Computed values

crystal & symmetry & case & theory & remark & result & measured \\
\hline
Pd2InGa & P4/mmm & (110) surface, 10.9 Å film & MVS & doubtful: the run may have ended in a false, metastable or unconverged electronic or spin state & workfunction 4.6 eV & - \\
Nb$_6$Ti$_2$Zr (010) & #12 & 6.9-Å-thick slab & DFT-r2SCAN & - & mean nearest-neighbour distance 2.706 Å; height difference between the highest and lowest nuclei in the film 4.746 Å; shortest interatomic distance 2.639 Å & - \\
Sn$_2$Ca$_7$GeN$_2$ & #65 & neutral tin antisite on the calcium site (site 1 of 4), vs. pure elements, 24 atoms/cell & optB86b-vdW & doubtful: it includes the strain energy of another functional's geometry & E$_f$ 1.5 eV & - \\
ZnMg$_2$SSe$_2$ & #36 & copper dopant on a zinc site, 1 out of 8 & PBEsol+SOC & - & total spin magnetic moment of the cell 0.974 Bohr magnetons; highest spin magnetic moment among all atomic sites 0.308 Bohr magnetons; magnitude of the largest atomic orbital magnetic moment 0.014 Bohr magnetons & - \\
HfZr2S6 & P-31m & sheet, 3 layers & rev-vdW-DF2 & - & ionization potential 6.5 eV & - \\
Mo$_2$Na$_8$N$_4$SO$_3$ & #1 & - & PET-MAD-S 1.6 (machine-learned potential) & - & Debye temperature from elastic constants 334.9 K & - \\
Ba3O & Cmme & (110) surface, 12.0 Å film & DFT-r2SCAN & - & specific surface energy 0.3 J m⁻² & - \\
Ir5Rh4Co & P4/mmm & - & DFT-PBEsol & - & unit cell dimension a 2.681 Å; lattice parameter c 18.73 Å; density ρ 17.66 g/cc; mean nearest-neighbour distance 2.646 Å; shortest interatomic distance 2.564 Å & - \\
InPdRhY (110) & #216 & 7.0-Å-thick slab & DFT-PBEsol & - & DOS within ~0.2 eV of E$_F$ 0.676 states/eV per atom & - \\
BiSBr & #11 & neutral vacant sulfur site, 24 atoms per supercell & RS-DDH & - & calculated maximum gap around the Fermi energy 2.000 eV; calculated ε(lowest unoccupied) − ε(highest occupied) 2.000 eV & undoped BiSBr (Pnma): optical gap 1.96 eV (optical absorption) \\
TaVGe & P4/nmm & - & DFT-r2SCAN & - & DOS within ~0.4 eV of E$_F$ 0.533 states/eV per atom & - \\
Ga$_2$ZrSc$_2$ & - & thin film exposing the (101) face, thickness: approx. 12 Å, indexing: ordered cell, substitution: In for outermost Ga & HISS & - & DOS within ~0.2 eV of E$_F$ 0.668 states/eV per atom & - \\
Zn$_2$AuTi (110) & #216 & 11.0-Å-thick slab & DFT-HSE06 & - & calculated energy gap 0.0 eV & - \\
GaCa$_5$ (110) & #123 & 7.9-Å-thick slab & PET-MAD-S 1.6 (machine-learned potential) & - & specific surface energy 0.6 J m⁻² & - \\
Zn$_4$CdMgO$_6$ & #12 & - & WC & doubtful: it includes the strain energy of another functional's geometry & E$_{form}$ -1.6 eV atom⁻¹ & - \\
SnRuMnTi (110) & #216 & 4.3-Å-thick slab & DFT (LDA) & doubtful: it includes the strain energy of another functional's geometry & specific surface energy 2.0 J m⁻² & - \\
Cu$_4$Ag$_3$ & #146 & gold dopant on a copper site (site 1 of 2), 1 out of 16 & DFT-r2SCAN & - & unit cell dimension a 7.200 Å; lattice parameter c 6.678 Å; ⟨d$_{NN}$⟩ (dopant site, 12-fold coordination) 2.770 Å; change in average atomic volume 1.665 % & - \\
AgAuMg$_2$ & #123 & copper dopant on a magnesium site, 1 out of 16 & r²SCAN+SOC & - & substitution energy E$_{sub}$ 0.9 eV & - \\
Cu$_5$Rh$_2$ & #2 & gold dopant on a copper site (next to 8 Cu and 4 Rh), 1 out of 20 & PET-MAD-S 1.6 (machine-learned potential) & - & substitution energy E$_{sub}$ 0.2 eV & - \\
Ti$_5$ZrC$_6$ & #12 & neutral vacant titanium site (site 2 of 3), vs. pure elements, 36 atoms/cell & DFT-PBEsol & - & E$_f$ 9.0 eV & - \\
Al$_2$AuCa (001) & #63 & 10.5-Å-thick slab & HSEsol & - & calculated energy gap 0.0 eV & - \\
ScCuSe2 & C2/m & - & DFT-HSE06 & - & V/N 21 Å^3/atom & - \\
Pb3Zn2S5 & C2/m & - & rev-vdW-DF2 & - & conduction-band effective mass 0.20 m_0 & - \\
Pt$_3$Rh$_5$ & #123 & - & DFT-r2SCAN & - & E$_{form}$ 0.0 eV atom⁻¹ & - \\
Sc$_6$PAs$_5$ (010) & #12 & 17.1-Å-thick slab & DFT (LDA) & doubtful: it includes the strain energy of another functional's geometry & specific surface energy 1.6 J m⁻² & - \\
Sn$_6$CuAu$_5$ (10$\bar{1}$0) & #162 & 19.3-Å-thick slab & DFT-r2SCAN & - & mean nearest-neighbour distance 2.737 Å; height difference between the highest and lowest nuclei in the film 17.18 Å; shortest interatomic distance 2.685 Å & - \\
Al$_5$GaN$_4$P$_2$ & #8 & silicon dopant on a phosphorus site (site 2 of 2), 1 out of 8 & DFT-PBEsol & doubtful & total spin magnetic moment of the cell 0.333 Bohr magnetons; highest spin magnetic moment among all atomic sites 0.067 Bohr magnetons & - \\
GaIn$_2$As$_3$ & #6 & neutral indium antisite on the gallium site (site 1 of 2), 24 atoms per supercell & DFT-r2SCAN & - & mean outward displacement of first-shell atoms from the defect site 0.121 Å; displacement d$_{max}$ of the most displaced host atom 0.131 Å & - \\
Cu2CdSiTe3S & Pc & - & DFT-PBEsol & - & E$_{form}$ -0.2 eV atom⁻¹ & - \\
AlCrF$_6$ & #148 & neutral vacant aluminum site, 32 atoms per supercell & r²SCAN+rVV10 & - & calculated maximum gap around the Fermi energy 1.331 eV; calculated ε(lowest unoccupied) − ε(highest occupied) 0.668 eV & - \\
scheelite VTmO$_4$ (001) & - & 5.5-Å-thick slab & DFT-HSE06 & - & calculated energy gap 4.7 eV & bulk VTmO4 (I41/amd): band gap 3.7 eV (optical measurement) \\
In7As2Sb5 & C2/m & neutral Sb vacancy (site 2 of 3), 42-atom cell, from the pure elements & r²SCAN+rVV10 & - & E$_f$ 0.4 eV & - \\